[DFT-PBEsol] HfPd2Te6 (R-3): incompressibility = 43 GPa
[DFT-PBEsol] Ba2Sb2O5 (P21/c): Debye temperature from elastic constants = 269.9 K
[DFT-r2SCAN] BaAuO2 (P63/mmc): lowest optical-branch frequency at the BZ center (negative for an imaginary mode) = 25.08 1/cm
[r2SCAN+SOC] ZrRuAg2 (P4/mmm): atomic volume = 16.9 A^3/atom
[DFT-r2SCAN] TiSi (P4/mmm): ab-plane ρ × λ = 9.788 10⁻¹⁶ Ω m², ρλ along the c-axis = 9.574 10⁻¹⁶ Ω m²
[PET-OMat-S (machine-learned potential)] Sc2InAlN4 (P2/m): atomic volume = 11.2 A^3/atom
[DFT-HSE06] InGa3N4 (P-4m2), +0.75% uniaxial strain along [100]: computed smallest direct gap = 2.006 eV; vs expt.: In0.25Ga0.75N (alloy, wurtzite, P63mc): band gap 2.71 eV (film, spectroscopic ellipsometry)
[PET-OMat-S (machine-learned potential)] CoIr3Sb4Te4 (R3), +2.4% (0001) biaxial strain: strain energy E_s = 16.61 meV per atom, average in-plane normal stress (+ tensile, − compressive) = 4.736 GPa
[DFT (LDA)] TiCo3Al2 (P4/mmm): net magnetization = 0.00 μB per atom
[DFT-PBEsol] Cs2Ca2AsBi (P4mm): G_Hill = 9.97 GPa, Hill Young's modulus E_H = 25.34 GPa, single-crystal elastic constant C11 = 38.98 GPa, single-crystal elastic constant C12 = 6.01 GPa, single-crystal elastic constant C13 = 11.82 GPa
[DFT-r2SCAN] BaSrCd2O2S2 (P3m1): reciprocal of the direction-averaged inverse hole effective mass = 0.687 m_e
[PET-OMat-S+D3(BJ) (machine-learned potential)] Be2SnGeP4 (I-4), -1.5% biaxial strain in the (001) plane: lowest optical-branch frequency at the BZ center (negative for an imaginary mode) = 114.8 1/cm